According to HSE, monoclinic Mn$_2$BeMgTe$_4$ (Cm, no. 8) ([010] axis strained by +4.5%, remaining dimensions unchanged) has a magnetic moment of 0.0 μB per atom.

At the vdW-DF-cx level, hexagonal VZrS$_2$Se$_2$ (P$\bar{6}$m2, no. 187) shows a magnetic moment of 0.1 μB per atom.

According to BEEF-vdW, cubic ReMnSr$_2$O$_6$ (Fm$\bar{3}$m, no. 225) (remark: doubtful) has a magnetic moment of 0.3 μB per atom. As measured, ReMnSr2O6 (double perovskite, P21/c) has a saturation moment per atom of 0.28 μB (4.2 K, at 5 T).

At the optPBE-vdW level, LaMnC2 (P41) shows a magnetic moment of 0.5 μB per atom.

At the HSE level, trigonal ReMoTiS$_6$ (P3m1, no. 156) (at 4 gigapascals) shows a magnetic moment of 0.1 μB per atom.

According to GGA-PBEsol, tetragonal Al$_3$Cr$_4$ (I4/mmm, no. 139) ((001) in-plane biaxial strain of +1.6%) (remark: doubtful) has a magnetic moment of 0.1 μB per atom.

At the r2SCAN+rVV10 level, tetragonal CrCa$_2$O$_3$I (P4/nmm, no. 129) (with the lattice vectors of Ca$_2$CrO$_3$Br) shows a magnetic moment of 0.4 μB per atom.

According to HSE, orthorhombic Ag$_2$Mo (Immm, no. 71) (remark: doubtful) has a magnetic moment of 0.6 μB per atom.

At the GGA-PBEsol level, orthorhombic NiPt$_2$ (Cmcm, no. 63) (with the lattice vectors of Ir$_2$Ni) shows a magnetic moment of 0.4 μB per atom.

At the HSE level, tetragonal IrSr$_2$O$_4$ (P4/mmm, no. 123) ((100) in-plane biaxial strain of -1%) shows a magnetic moment of 0.0 μB per atom. Experiment gives unstrained IrSr2O4 (K2NiF4 type) a saturation moment per atom of 0.02 μB (in a saturating field, weak ferromagnetism of canted antiferromagnet, isothermal magnetisation).

According to LDA (VWN), tetragonal Ga$_5$NiFe$_4$ (P4/mmm, no. 123) has a magnetic moment of 0.2 μB per atom.

According to PBEsol+SOC, rhombohedral BiOsCa$_2$O$_6$ (R$\bar{3}$, no. 148) has a magnetic moment of 0.3 μB per atom.

According to HSE, monoclinic CeAs$_5$ (P2$_1$/m, no. 11) (at 3 gigapascals) has a magnetic moment of 0.2 μB per atom.

At the GGA-PBEsol level, Cr3CP (Cmcm) (spins alternating (100) planes) shows a magnetic moment of 0.0 μB per atom.

According to r²SCAN, CrWN2 (Cm) (-1.5% biaxial strain in the (001) plane) has a magnetic moment of 0.0 μB per atom.

According to PBE+U, orthorhombic VCoO$_3$F (Cmc2$_1$, no. 36) has a magnetic moment of 0.0 μB per atom.

At the r²SCAN level, cubic GaPu (Pm$\bar{3}$m, no. 221) shows a magnetic moment of 2.7 μB per atom.

At the GGA-PBEsol level, hexagonal Co$_7$Ru (P$\bar{6}$m2, no. 187) shows a magnetic moment of 1.2 μB per atom.

According to r²SCAN, monoclinic Ni$_6$FeCo$_2$ (C2/m, no. 12) has a magnetic moment of 1.2 μB per atom.

According to HSE, tetragonal MnPdHf (I4mm, no. 107) has a magnetic moment of 0.0 μB per atom.

At the PBEsol+SOC level, tetragonal MnNa$_2$RbO$_4$ (I$\bar{4}$, no. 82) shows a magnetic moment of 0.2 μB per atom.

At the GGA-PBEsol level, ScTi2BiO6 (I4mm) shows a magnetic moment of 0.1 μB per atom.

At the HSE level, tetragonal RuLuBa$_2$O$_6$ (P4/mmm, no. 123) shows a magnetic moment of 0.3 μB per atom.

At the WC level, orthorhombic AlPt$_2$Mn (Cmmm, no. 65) (remark: not the ground state) shows a magnetic moment of 1.0 μB per atom.

At the vdW-DF2 level, trigonal V$_2$SnS$_5$Te (P3m1, no. 156) ((0001) in-plane biaxial strain of +0.5%) shows a magnetic moment of 0.2 μB per atom.

At the optB86b-vdW level, cubic CoRh$_7$ (Fm$\bar{3}$m, no. 225) (remark: not the ground state) shows a magnetic moment of 0.4 μB per atom.

At the TASK level, tetragonal Cu$_2$USi$_2$ (I4/mmm, no. 139) shows a magnetic moment of 0.5 μB per atom. When it is measured, the saturation moment per atom is 0.31 μB (single crystal, 4.2 K, magnetisation).

According to vdW-DF-cx, TaMn2Ga (P4/mmm) (+3.6% biaxial strain in the (001) plane) has a magnetic moment of 0.5 μB per atom.

At the r²SCAN level, orthorhombic FeMg$_3$O$_4$ (Cmmm, no. 65) (remark: not the ground state) shows a magnetic moment of 0.0 μB per atom.

At the HSE level, tetragonal CoIr$_3$ (I4/mmm, no. 139) (uniaxial strain ε = -2% along [001]) shows a magnetic moment of 0.7 μB per atom.

According to MS-PBEl, RhCo5Ni4 (P3m1) has a magnetic moment of 1.2 μB per atom.

At the HSE06+D3 level, OsHBr2Cl4 (C2/m) (-3% biaxial strain in the (100) plane) shows a magnetic moment of 0.4 μB per atom.